{"formula": "In5GaSe6", "case": "ultrathin sheet", "xc": "DFT (PBE)", "remark": "doubtful", "E_vac − E_CBM [eV]": 4.26}
{"formula": "alpha-GeSe", "sg": "Pnma", "xc": "GW (G0W0@PBE)", "theoretical direct band gap [eV]": 1.176, "lab value": "smallest direct gap 1.15 eV (single crystal, room-temperature absorption)"}
{"formula": "orthorhombic NbMoO5", "sg": "Amm2, No. 38", "case": "-0.5% [001] uniaxial strain", "xc": "DFT (PBE)", "net magnetic moment μ [Bohr magnetons per atom]": 0.06}
{"formula": "rhombohedral In2CS", "sg": "R3m, No. 160", "xc": "DFT (PBEsol)", "lattice parameter a [angstrom]": 3.795, "cell parameter along the c axis [angstrom]": 19.82, "mass per unit volume [g/cc]": 5.515, "average nearest-neighbor distance ⟨d_NN⟩ [angstrom]": 2.269}
{"formula": "tetragonal LaAlO3", "sg": "I4/mcm, No. 140", "case": "under biaxial strain of +3% in the (001) plane", "xc": "PBE0@PBE", "theoretical bandgap energy [eV]": 6.22, "lab value": "unstrained LaAlO3 (R-3c): band gap 5.6 eV (single crystal, optical measurement)"}
{"formula": "orthorhombic CaMgHfGe2", "sg": "Cmmm, No. 65", "case": "+2% biaxial strain in (001), no Poisson relaxation", "xc": "DFT (PBE)", "theoretical bandgap energy [eV]": 0.00}
{"formula": "cubic ZrOS", "sg": "F-43m, No. 216", "xc": "DFT (PBEsol)", "electron effective mass [m0]": 0.45}
{"formula": "In3AlO6", "sg": "Cm", "xc": "DFT (PBEsol)", "remark": "doubtful", "lattice parameter β (conventional cell) [deg]": 97.78, "avg. 1NN shell distance (In site) [angstrom]": 2.146}
{"formula": "tetragonal Cr2Tl", "sg": "I4/mmm, No. 139", "case": "+3% biaxial strain in (001), no Poisson relaxation", "xc": "PET-MAD-S 1.6 (machine-learned potential)", "remark": "without LO-TO splitting", "highest Γ-point phonon frequency [cm-1]": 280}
{"formula": "trigonal K2GeF6", "sg": "P-3m1, No. 164", "case": "+0.75% [0001] uniaxial strain", "xc": "DFT (r2SCAN)", "remark": "doubtful", "hole effective mass (harmonic mean over directions) [m0]": 6.527}
{"formula": "orthorhombic Sb2S3", "sg": "Pnma, No. 62", "xc": "PBE+D3(BJ)", "cell volume per atom [Å^3/atom]": 23.5, "lab value": "volume 24.25 Å³/atom (173 K, diffraction)"}
{"formula": "SiGe", "sg": "Iba2", "case": "+3.6% biaxial strain in the (001) plane", "xc": "DFT (PBEsol)", "strain-induced change in total energy [meV atom⁻¹]": 23.90, "avg. in-plane stress (+ = tension) [GPa]": 5.301}